Formula & Space group & Case & measured & Method & Remark & Calculated band gap [eV] \\
\hline
anti-Ruddlesden–Popper Ca$_{4}$As$_{2}$O & - & - & - & GLLB-SC & - & 2.81 \\
Cs3NaPd2H4 & Amm2 & - & - & DFT-r2SCAN & - & 0.60 \\
C$_{18}$H$_{8}$N$_{4}$Te$_{2}$ & #12 & +2% biaxial strain in the (001) plane & - & HSE06+D3(BJ) & - & 0.00 \\
rhombohedral Bi & - & -1% biaxial strain in the (10-10) plane & unstrained Bi (R-3m): smallest direct gap 0.01 eV (semimetal, gap at L point, approximate) & DFT-PBEsol & - & 0.00 \\
UCo$_{6}$Ge$_{6}$ & #191 & +0.8% uniaxial strain along [11-20] & - & DFT-PBEsol & - & 0.00 \\
Mn$_{2}$Fe$_{3}$Pt$_{2}$Ni$_{3}$ & #123 & - & - & DFT-HSE06 & not the ground state & 0.00 \\
Y4SiGeTe2 & P2/m & - & - & DFT-r2SCAN & - & 0.00 \\
Ti2Mo8AlNi & P-1 & at 6 GPa & - & DFT-HSE06 & - & 0.00 \\
BiGaCl$_{6}$ & #148 & on the lattice of BiAlCl6 & - & DFT-PBEsol & - & 2.51 \\
Mg3SSe2 & P3m1 & - & - & DFT-PBEsol & - & 2.51 \\
ordered SnS$_{0.75}$Se$_{0.25}$ & #38 & at 6 GPa & SnS0.75Se0.25 (alloy, orthorhombic, Pnma): smallest direct gap 1.2 eV (film, UV-Vis transmission) & r2SCAN+rVV10 & - & 0.00 \\
DyIBr & #11 & on the lattice of LaIBr & - & r2SCAN+D3(BJ) & - & 0.00 \\
C3HClTe3 & P21/c & at 4 GPa & - & HSE06+D3(BJ) & - & 1.10 \\
Hf$_{2}$Ti$_{2}$MoIr$_{3}$ & #119 & +1% biaxial strain in the (001) plane & - & DFT-HSE06 & - & 0.00 \\
Sn4TeS7 & R3m & - & - & DFT-HSE06 & - & 0.66 \\
Sc$_{6}$AsN$_{5}$ & #157 & - & - & DFT-HSE06 & - & 2.74 \\
CoPt4Cu3 & I4/mmm & - & - & DFT-HSE06 & - & 0.00 \\
BaFeCoO6 & P312 & at 1.5 GPa & - & DFT-r2SCAN & - & 0.21 \\
C$_{8}$H$_{4}$Cl$_{2}$O$_{2}$ & #15 & - & - & HSE06+D3(BJ) & - & 4.52 \\
Sr6CSeCl6 & P4/mmm & on the lattice of Sr6CTeCl6 & - & DFT-HSE06 & - & 0.20 \\
LiFeF6 & R-3 & - & - & DFT-PBEsol & doubtful & 1.56 \\
Pt$_{3}$Cu$_{7}$ & #8 & - & - & DFT-HSE06 & - & 0.00 \\
La$_{2}$SbSe & #227 & +1.2% biaxial strain in the (001) plane & - & DFT-HSE06 & - & 0.00 \\
NaCaAs & #216 & on the lattice of NaCaP & - & r2SCAN50 & - & 4.57 \\